{"formula": "trigonal Zn6O4SeS", "sg": "P-3m1, No. 164", "xc": "PBE+D3(BJ)", "mean atomic volume [Å³/atom]": 12.3}
{"formula": "3R-molybdenum(IV) sulfide", "sg": "R3m, No. 160", "xc": "rev-vdW-DF2", "mean atomic volume [Å³/atom]": 17.8, "observed": "volume = 17.61 Å³/atom (diffraction)"}